First-principles data

## Mg3VCoNi (F-43m)
r2SCAN meta-GGA results
shear modulus of elasticity: 60 GPa
E-modulus: 146 GPa

## Ba₃Ta₄O₁₂ (P4/mmm, tetragonal)
r2SCAN meta-GGA results
shear modulus of elasticity: 110 GPa
E-modulus: 281 GPa

## Dy₂Mn₃Co₇ (P-3m1, trigonal)
r2SCAN meta-GGA results
remark: 4f moments left out; the magnetic order is undecided
site magnetic moment (max.): 3.93 Bohr magnetons
μ_0M_s: 1.51 T
abs(P(EF)): 26 %
energy of the lowest non-ferromagnetic order relative to the ferromagnetic state: 4 meV per magnetic atom

## SrFe₅P₃(001) (Cmcm, orthorhombic)
r2SCAN meta-GGA results
surface energy: 1.31 J/m2

## Sr₂LaSi (P4/nmm, tetragonal)
r2SCAN meta-GGA results
remark: the magnetic order is undecided
net magnetization: 0.15 Bohr magnetons per atom

## CoMnO₃ (R-3, rhombohedral)
r2SCAN meta-GGA results
density: 5.67 g/cm³
E_hull (compound itself excluded from the hull): -5 meV/atom
cohesive energy: 5.02 eV per atom

## NiS (nickel monosulfide) (P-3m1, trigonal)
r2SCAN+rVV10 results
density: 4.70 g/cm³
cohesive energy: 4.38 eV per atom
DOS at the Fermi level: 0.829 per eV per atom
measured: NiS (millerite, R3m): cohesive energy = 4.12 eV per atom; NiS (γ, R3m): density = 5.34 g/cm³ (powder, 303 K, printed as relative density)

## Y₂ZrGeTe₆ (P-1, triclinic)
r2SCAN+rVV10 results
net magnetization: 0.00 Bohr magnetons per atom

## Sr₂Al₂O₅ (Ima2, orthorhombic)
r2SCAN meta-GGA results
heat of formation: -3.21 eV per atom

## AlN (Fd-3)
r2SCAN meta-GGA results
average volume per atom: 17.3 Å³/atom
measured: AlN (P63mc): volume = 10.43 Å³/atom (diffraction)

## SrLa₂NiTe₅ (P1, triclinic)
r2SCAN meta-GGA results
remark: the magnetic order is undecided
site magnetic moment (max.): 1.09 Bohr magnetons
μ_0M_s: 0.04 T
abs(P(EF)): 49 %

## LaSnTaO₆ (P4/mmm, tetragonal)
r2SCAN+rVV10 results
net magnetization: 0.00 Bohr magnetons per atom